DFT results

| Compound | Symmetry | Case | expt. | Functional | Remark | Result |
|---|---|---|---|---|---|---|
| (001)-oriented CaCl4Rb2 surface | #139 | - | - | r2SCAN+rVV10 | - | surface energy per unit area 0.2 J/m^2 |
| CaF5Fe | #14 | - | - | r2SCAN+U | - | bulk modulus B 56 GPa |
| In2Sc3Te6 | #12 | - | - | r²SCAN | - | crystallographic density Dx 5.41 g/cc; energy relative to the most stable decomposition products 45 meV atom⁻¹; cohesive energy 3.84 eV atom⁻¹; density of states at the Fermi level 0.29 per eV per atom |
| C2N2S2Sr | #15 | - | - | r²SCAN | - | elastic shear modulus 15 GPa; Young's modulus 39 GPa |
| (101)-oriented KS8Y5 surface | #12 | - | - | r²SCAN | - | surface energy per unit area 0.5 J/m^2 |
| Bi2Fe2Al2O9 | Pbam | - | - | r2SCAN+U | - | elastic shear modulus 55 GPa; Young's modulus 141 GPa |
| MgO2V | #166 | - | - | r2SCAN+U | - | bulk modulus B 175 GPa |
| chalcopyrite AgAlSe2 | - | - | band gap 2.55 eV (chalcopyrite) | HSE | - | calculated band gap 2.3 eV |
| B6Mn2Y | #71 | - | - | r²SCAN | - | elastic shear modulus 179 GPa; Young's modulus 416 GPa |
| (011)-oriented CuMg2O8V2 surface | #14 | - | - | r2SCAN+rVV10 | - | surface energy per unit area 1.1 J/m^2 |
| paramelaconite (Cu4O3) | - | - | ordered moment 0.46 μB (for Cu, on Cu²⁺, the only magnetic site, by neutron diffraction, on a natural single crystal) | r2SCAN+U+rVV10 | - | largest local moment 0.64 μ_B; magnetization 0.00 T; E(lowest non-FM order) − E(FM) -19 meV per magnetic atom |
| (11-28)-oriented Ca2Ge3Zn surface | #194 | - | - | r²SCAN | - | VBM depth below vacuum 3.8 eV |
| (100)-oriented Co4Fe surface | #87 | - | - | r²SCAN | - | E_vac − EF 4.3 eV |
| Ag3K2P2Rb | #166 | - | - | HSE | - | calculated minimum direct band gap 1.70 eV; calculated band gap with SOC 1.67 eV |
| Y4Zr3O12 | P1 | no spin | - | r²SCAN | - | E_f -3.8 eV atom⁻¹ |
| BaCoO5Sm2 | #71 | - | - | r2SCAN+U | 4f moments left out | net spin moment 0.0 μ_B/atom |
| Al2Te3 | #9 | - | - | AFQMC on the volume (against r2SCAN) | - | auxiliary-field quantum Monte Carlo correction to the volume -2.8 % |
| Ba4O5Sr | #87 | - | - | AFQMC on cohesion (against r2SCAN) | - | change in cohesive energy on going from DFT to auxiliary-field QMC -0.08 eV atom⁻¹ |
| As2CaMg2 | #164 | - | - | r²SCAN | - | E_f -1.1 eV atom⁻¹ |
| GdO16V4Y3 | #21 | - | - | a test of r2SCAN's magnetic order (no splitting calculated) | not an altermagnet | mean AM spin splitting at the HSE06 level 0.000 eV |
| Na2WO4 | Fd-3m | (100) surface | - | r²SCAN | - | surface energy per unit area 0.5 J/m^2 |
| C5Hf6O | #12 | - | - | derived from r2SCAN and from the RPA on formation and cohesion (on r2SCAN's orbitals) | - | random-phase approximation energy of formation relative to the DFT value 0.022 eV atom⁻¹ |
| B2CoFe4Si | #140 | - | B2CoFe4Si (alloy, tetragonal Cr5B3 type, I4/mcm): saturation moment per atom 0.905 μB (5 K, SQUID magnetometry) | r²SCAN | - | largest local moment 2.27 μ_B; magnetization 1.52 T; abs((N_↑ − N_↓)/(N_↑ + N_↓)) at EF 54 %; E(lowest non-FM order) − E(FM) 17 meV per magnetic atom |
| (031)-oriented Cd3Hg2S4Se surface | #44 | - | - | r²SCAN | - | surface energy per unit area 0.4 J/m^2 |